DFT results

According to DFT (r2SCAN), Cu8ScBa [R3m, no. 160] has a ΔH_f of -0.02 eV per atom.

According to r2SCAN+rVV10, Ti2La2Ge2H3 [I4/mmm, no. 139] has a crystal density of 5.93 g/cm3, an E_hull (compound itself excluded from the hull) of -42 meV per atom, a cohesive energy of 4.55 eV per atom and a total DOS at the Fermi energy of 0.33 per eV per atom.

According to DFT (PBE), Au5Ba4K(001) [Cmcm, no. 63] has a specific surface energy of 0.33 J/m^2.

According to DFT (r2SCAN), Ta9Ni2S6 [P-62m, no. 189] has a mean atomic volume of 17.8 Å³/atom.

According to DFT (r2SCAN), Sn3Hf5Mg2B6 [R3m, no. 160] has a total magnetic moment per atom of 0.00 Bohr magnetons per atom.

According to DFT (r2SCAN), Hg4Nb2Ta8C5 [R-3m, no. 166] has a mean atomic volume of 15.9 Å³/atom.

At the DFT (r2SCAN) level, SrIF [P4/nmm] shows a calculated band gap of 5.13 eV.

At the VASP (PBE, rigid bands) level, CN/Si3/Br under 2% tensile strain at an electron density of 2×10¹³ cm⁻² shows an electric-field-induced change in E_g of -54 meV.

At the DFT (PBE) level, Cu2LuSi2 [I4/mmm, no. 139] shows a ΔH_f of -0.54 eV per atom.

According to hybrid DFT (HSE06), BeSiP2 [I-42d, no. 122] has a calculated direct band gap of 1.85 eV.

At the DFT (r2SCAN) level, A-type gadolinium oxide shows a maximum atomic magnetic moment μ_max of 6.84 μ_B, a saturation magnetization of 0.00 T and an energetic preference for ferromagnetism over the lowest-lying alternative ordering of -5 meV per magnetic atom.

At the DFT (r2SCAN) level, Sb3O4Cl [P4/mmm, no. 123] shows a crystal density of 6.02 g/cm3 and a cohesive energy of 3.74 eV per atom.

According to DFT (r2SCAN), HfTb2N2S2 [P2/m, no. 10] has a crystal density of 7.59 g/cm3 and an E_hull (compound itself excluded from the hull) of 42 meV per atom.

According to VASP (PBEsol), GaAs with 35% AlAs, doped with 10^19.1 cm⁻³ Zn, grown at 520 °C with anion share 0.5 and 10^−3 bar of hydrogen, annealed at 350 °C has a log₁₀ of the free-hole density n_h in cm⁻³ of 19.10, an acceptor depth of 0.0376 eV and a dopant supersaturation of -0.264 eV.

At the r2SCAN+rVV10 level, β-PtTi shows a mean atomic volume of 15.6 Å³/atom. Measurements on it find a volume of 16.26 Å³/atom (diffraction).

According to VASP (PBEsol), magnesium-doped GaSb with a dopant concentration of 10^18.5 cm⁻³, grown at 700 °C and anion share 1 has a log₁₀ of the free-hole density n_h in cm⁻³ of 19.21, an acceptor depth of 0.0102 eV and a dopant supersaturation of -0.494 eV.

At the DFT (PBE) level, BiLa2Cs [I4/mmm, no. 139] (spin-paired calculation) shows a calculated band gap of 0.00 eV.

According to r2SCAN+rVV10, Al2SrSe4 [Cccm, no. 66] has a mean atomic volume of 26.5 Å³/atom.

At the r2SCAN+rVV10 level, Ta5Si3As(100) [P-1, no. 2] shows a specific surface energy of 1.47 J/m^2.

At the r2SCAN+rVV10 level, the (100) surface of NiS2 [Fd-3m] (no spin) shows a work function Φ of 5.10 eV.

According to DFT (PBE), Pa2RbAs3(0001) [P-3m1, no. 164] has a specific surface energy of 0.41 J/m^2.

At the DFT (r2SCAN) level, GaAl3O6 [Cm] shows a crystal density of 4.26 g/cm3, an E_hull (compound itself excluded from the hull) of 19 meV per atom and a cohesive energy of 6.04 eV per atom.

According to the study of a defect in HSE06 (on r2SCAN+rVV10's structures), the H interstitial in rubidium germanium bromide (RbGeBr3) [Cc, no. 9] has a donor level below the CBM (HSE06) of 1.60 eV, an acceptor transition level of the defect above the valence band maximum (HSE06) of 0.41 eV and a HSE06 energy separation between the deepest defect level and the nearest band edge of 0.41 eV.

At the VASP (PBEsol with hybrid band edges) level, a diamond (C) crystal grown at a temperature of 1700 °C with 10^20 boron atoms per cubic centimeter shows a log₁₀ of the free-hole density n_h in cm⁻³ of 18.22 and a dopant supersaturation of 0.165 eV.

At the DFT (r2SCAN) level, rock salt barium sulfide [Fm-3m, no. 225] shows a total magnetic moment per atom of 0.00 Bohr magnetons per atom.

At the VASP (PBE+U) level, As–Mg in GaN shows a trap energy E_T − E_V of 0.8948 eV, a classical barrier for hole capture of 0.265 eV, a log₁₀ of the hole capture rate constant of -7.62 cm³/s and an energy of the luminescence band of 2.08 eV.

At the VASP (HSE06 on PBE+U geometries) level, Ba in 10 nm of Al9Ga14In13N36 shows a trap energy E_T − E_V of 1.068 eV, a log10 of the SRH recombination lifetime of -5.98 s and a log₁₀ IQE at 10 A/cm² of 1.91 %.

According to DFT (r2SCAN), Nb3Ti2Ge3 [P63/mcm, no. 193] (spin-paired calculation) has a ΔH_f of -0.59 eV per atom.

According to HSE (33% exact exchange) defect energies in mass action, zinc-doped GaSb with a dopant concentration of 10^20.56 cm⁻³, annealed at 350 °C after growth at 700 °C, an anion share of 0.6 and a hydrogen partial pressure of 10^−3 bar has a log₁₀ solid solubility (cm⁻³) of 20.54.

According to DFT (r2SCAN), Zr3Be4H [Imm2] has a mean atomic volume of 13.4 Å³/atom.

At the DFT (r2SCAN) level, TiN: the TiN(001) surface with 2 Al added and 1 N removed, structure 2fc3dc shows an energy difference ΔE with respect to the starting configuration of -0.65 eV.

At the r2SCAN+rVV10 level, BiTl3TeS2 [P212121, no. 19] shows a crystal density of 7.94 g/cm3, an E_hull (compound itself excluded from the hull) of 73 meV per atom and a cohesive energy of 2.98 eV per atom.